Calculated properties

Within PET-OMat-S+D3(BJ) (machine-learned potential), ordered W₀.₅Mo₀.₅Se₂ [P-6m2] ((0001)-plane biaxial strain: -0.8%) is found to have an energy relative to the unstrained structure of 1.735 meV/atom and an average of the two in-plane principal stresses (tension taken as positive) of -1.773 GPa.
Within DFT-PBEsol, CuNi [Fdd2] is found to have a net spin moment of 0.10 Bohr magnetons per atom.
Within DFT-PBEsol, ordered In₀.₄Ga₀.₆As [C2] (-3.6% strain along the [100] axis, no transverse cell relaxation) is found to have a mean distance to the closest neighbouring atom of 2.456 Å, a minimum distance from Ga to its nearest neighbors of 2.418 Å and a longest Ga bond length in the first coordination shell of 2.443 Å.
Experimentally, InP (P63mc) has a band gap of 1.42 eV (nanostructure, 300 K, photoluminescence). Within DFT-HSE06, wurtzite InP is found to have a calculated electronic band gap of 1.10 eV.